Calculated properties

## tetragonal NbRb2Se4Tl (I-42m)
r2SCAN+rVV10 results
volume: 33.1 Å³/atom

## NaFeO2 (P63/mmc)
r2SCAN+U results
volume: 10.7 Å³/atom
lab value: NaFeO2 (Pna21): volume 13.60 Å³/atom (diffraction)

## tetragonal GeLi3Mn2P (P4mm)
DFT-PBE results
volume: 14.7 Å³/atom

## cubic Hf4Os3Pd (Im-3m)
DFT-PBE results
volume: 17.6 Å³/atom

## tetragonal CuKTe2Zn (I-4m2)
DFT-PBE results
volume: 28.0 Å³/atom

## EuHg3 (P63/mmc)
DFT-r2SCAN results
volume: 26.4 Å³/atom

## NaBaAs (P-62m)
DFT-PBE results
volume: 30.7 Å³/atom

## hexagonal HgMoTe (P63/mmc), spin-paired calculation
r2SCAN+rVV10 results
volume: 26.6 Å³/atom

## monoclinic strontium hydroxide fluoride (Cm)
r2SCAN+rVV10 results
volume: 12.2 Å³/atom

## cubic Al6CoSr2 (Fm-3m)
DFT-PBE results
volume: 20.3 Å³/atom

## tetragonal CoLiO8S2 (P-4)
r2SCAN+U results
volume: 14.6 Å³/atom

## Cs2Se (P42/mnm)
rev-vdW-DF2 results
volume: 59.2 Å³/atom

## tetragonal LaNi2Sn2 (P4/nmm)
DFT-r2SCAN results
volume: 20.3 Å³/atom

## NO3 (Cmme)
r2SCAN+D4 results
volume: 15.0 Å³/atom

## orthorhombic BeGeN2 (Pmc21)
DFT-HSE06 results
volume: 9.1 Å³/atom

## CrVF6 (R-3)
DFT-r2SCAN results
volume: 11.9 Å³/atom